Computed values

At the r2SCAN level, Ga4PBiSb2 [P-42m] shows an atomic volume of 27.2 Å³/atom.
According to rev-vdW-DF2, a neutral W vacancy defect (site 3 of 4) in Ta2NbW4 [Cm] (28-atom host supercell) has an electronic DOS in a window of about ±0.4 eV centered on the Fermi energy of 0.746 states/eV per atom.
At the r²SCAN+D3(BJ) level, MgAg3Ga3 [R-3] shows a calculated band gap Eg of 0.00 eV.
According to HSE06, a substitutional As impurity at the Cr site in Cr3Si [Pm-3n] (1-in-24 replacement) has an electronic DOS in a window of about ±0.4 eV centered on the Fermi energy of 0.486 states/eV per atom.
According to HISS, a 2D form of HfSn2S3Se3 (remark: doubtful) has an electron affinity χ of 5.31 eV.
According to HSE06, the (100) surface of Y3Pt [Pnma] (10.5 Å film) has a work function φ of 2.69 eV.
According to r2SCAN, a neutral interstitial N atom in TaFe4Zn [F-43m] (24-atom host supercell) has a largest atomic shift in the host crystal of 0.367 Å.
According to MS0, the Mg3SnSe4(100) surface [I-42m] (9.2 Å thick layer) has a work function φ of 5.42 eV.
At the HSE06 level, a neutral O vacancy defect in Ba3Nb4O12 [Im-3m] (relative to the pure elements, supercell of 38 atoms) (remark: doubtful: it includes the strain energy of another functional's geometry) shows a formation enthalpy of 6.57 eV.
According to SOGGA11, Ti2TaAlC2 [P-3m1] has an electronic DOS in a window of about ±0.4 eV centered on the Fermi energy of 0.349 states/eV per atom.
According to r2SCAN, ScHf2Zn9 [C2/m] has an electronic DOS in a window of about ±0.4 eV centered on the Fermi energy of 0.580 states/eV per atom.
At the PBEsol level, Y2Ga6As7N [Amm2] shows an E_form of -0.37 eV per atom.
At the HISS level, a substitutional Al impurity at the Zn site (4-fold site) in Sr3Cu3Zn8 [Immm] (6.25% Al doping) shows an electronic DOS in a window of about ±0.4 eV centered on the Fermi energy of 0.347 states/eV per atom.
At the r2SCAN level, HfIrAl5 [P4/mmm] shows an electronic DOS in a window of about ±0.4 eV centered on the Fermi energy of 0.305 states/eV per atom.
At the HSE06 level, the Fe2Al(001) surface [I4_1/amd] (22.3 Å thick layer) shows an electronic DOS in a window of about ±0.2 eV centered on the Fermi energy of 0.300 states/eV per atom, a near-EF spin polarization of -26.11 % and a largest on-site spin moment of 2.964 μ_B.
According to PET-MAD-S 1.6 (machine-learned potential), a substitutional In impurity at the Sn site in La9ScSn2 [P4/mmm] (1-in-4 replacement) has an energy of substitution of 0.62 eV.
In experiments on undoped LiNbO3 (R3c), the optical gap is 3.85 eV (single crystal, congruent composition, absorption edge at 322 nm). According to r²SCAN+D3(BJ), a substitutional In impurity at the Li site in ferroelectric LiNbO3 (1-in-8 replacement) (remark: doubtful: the moment doesn't fit the electron count, so bands are partly filled on this k-mesh) has a calculated widest band gap in the vicinity of the Fermi level of 3.402 eV and a calculated energy separation between the highest filled and lowest empty states of 0.000 eV.
At the r2SCAN level, the Bi3AsTe3(010) surface [P2_1/m] (8.6 Å thick layer) (remark: doubtful: it includes the strain energy of another functional's geometry) shows an E_surf of 0.23 J/m².
At the HSE06 level, Cd2ZnS2Se [R3] shows a calculated widest band gap in the vicinity of the Fermi level of 1.943 eV and a calculated energy separation between the highest filled and lowest empty states of 1.943 eV.
At the r²SCAN+D3(BJ) level, CuGaAl [P4/nmm] shows an atomic volume of 15.4 Å³/atom.
According to PBEsol+DMFT, a thin (0001)-oriented layer of Co3Pd (around 8 Å in thickness) has a maximum PM-phase persistent d-shell moment of 1.453 μ_B, a largest instantaneous d-shell magnetic moment of 1.834 μ_B and a QP mass enhancement of 3.741.
According to r²SCAN+rVV10, Ta4CoP [P4/mcc] (remark: doubtful: it includes the strain energy of another functional's geometry) has an E_form of -0.49 eV per atom.
Experimentally, CaC6 (rhombohedral, R-3m) has a bulk modulus of 119 GPa (300 K, synchrotron x-ray diffraction in diamond-anvil cell). According to PET-OMat-S (machine-learned potential), CaC6 [P6_3/mmc] has an incompressibility of 147 GPa.
At the optPBE-vdW level, Ba4Au3 [P-1] (remark: doubtful: it includes the strain energy of another functional's geometry) shows an E_form of -0.71 eV per atom.
At the rVV10 level, a 2D form of SnPtO4 [C2/m] (1-layer) shows a cleavage energy of 0.52 J/m².
At the r²SCAN-L level, Zr2Cu3Ga [Fmmm] shows an electronic DOS in a window of about ±0.4 eV centered on the Fermi energy of 0.704 states/eV per atom.
According to HSE06, the Li3TbBi2(10-10) surface [P-3m1] (8.0 Å thick layer) (remark: doubtful: it includes the strain energy of another functional's geometry) has an E_surf of 0.86 J/m².
At the PBEsol level, the TiW2CrN2(110) surface [P4mm] (6.3 Å thick layer) shows an E_surf of 2.42 J/m².
At the r2SCAN level, the Sc4AsSe4(001) surface [I4/m] (8.1 Å thick layer) shows a work function φ of 3.71 eV.
At the HSE06 level, the Nb3Ru4Cu(100) surface [I4/mmm] (4.4 Å thick layer) (remark: doubtful) shows an electronic DOS in a window of about ±0.2 eV centered on the Fermi energy of 0.383 states/eV per atom.
At the PBEsol level, Sc3GeTe2 [C2/c] shows an electronic DOS in a window of about ±0.4 eV centered on the Fermi energy of 0.388 states/eV per atom.
At the PBEsol level, La2MnAuN [P4/mmm] shows an electronic DOS in a window of about ±0.4 eV centered on the Fermi energy of 0.763 states/eV per atom, a near-EF spin polarization of -21.85 %, a Hill shear modulus of 41.96 GPa, a Hill-averaged Young's modulus of 111.2 GPa, an elastic constant C11 of 177.7 GPa and an elastic constant C12 of 55.76 GPa.